First-principles data

ZrMoAl (No. 38) by DFT (r2SCAN) → average volume per atom 17.9 Å³/atom
InGa2AlO6 (P-1) by hybrid DFT (HSE06) → average volume per atom 11.1 Å³/atom
Zr4SiN2 (No. 63) by DFT (PBEsol) → average volume per atom 15.0 Å³/atom
Sr3SbAs2 (No. 189) by r2SCAN+rVV10 → average volume per atom 32.8 Å³/atom
Rb2SiTe5 (No. 140) by r2SCAN+rVV10 → average volume per atom 35.7 Å³/atom
AlCr4Te8 (F-43m) by DFT (r2SCAN) → average volume per atom 27.9 Å³/atom
Ag6CdCl8 (No. 225) by r2SCAN+rVV10 → average volume per atom 22.1 Å³/atom
Na2Mn3O7 (P-1) by hybrid DFT (HSE06) → average volume per atom 11.4 Å³/atom [measured: volume = 11.43 Å³/atom (diffraction)]
P4Te3Se3 (Cm) by r2SCAN+rVV10 → average volume per atom 25.1 Å³/atom
AgGeSiP3 (Cm) by hybrid DFT (HSE06) → average volume per atom 20.1 Å³/atom
Cu2CdSnSe3S (No. 8) by hybrid DFT (HSE06) → average volume per atom 24.0 Å³/atom
CaLaMgWO6 (No. 7) by r2SCAN+U → average volume per atom 12.2 Å³/atom
ScTiP (No. 62) by DFT (r2SCAN) → average volume per atom 16.7 Å³/atom
Cu2MnTe2 (No. 166) by DFT (r2SCAN) → average volume per atom 21.4 Å³/atom
HfW15B16 (C2) by DFT (r2SCAN) → average volume per atom 10.4 Å³/atom
In32CP31 (No. 215) by r2SCAN+rVV10 → average volume per atom 25.1 Å³/atom
Ti24Mo8C24O (No. 6), without spin polarization by DFT (r2SCAN) → average volume per atom 11.1 Å³/atom
Lu15Bi16ZrO48 (No. 146) by DFT (r2SCAN) → average volume per atom 15.2 Å³/atom
BaAl4Se7 (No. 7) by r2SCAN+rVV10 → average volume per atom 26.2 Å³/atom [measured: volume = 25.32 Å³/atom (93 K, diffraction)]
Y27SnN26 (No. 225) by r2SCANh → average volume per atom 15.1 Å³/atom
Ru15PtB24 (No. 156) by DFT (r2SCAN) → average volume per atom 9.4 Å³/atom
Ca2HgSe3 (Cc) by r2SCAN+rVV10 → average volume per atom 32.8 Å³/atom
Y17Zr6TiO36 (No. 1) by r2SCANh → average volume per atom 14.2 Å³/atom
Pr5Eu (Cmmm) by DFT (r2SCAN) → average volume per atom 37.5 Å³/atom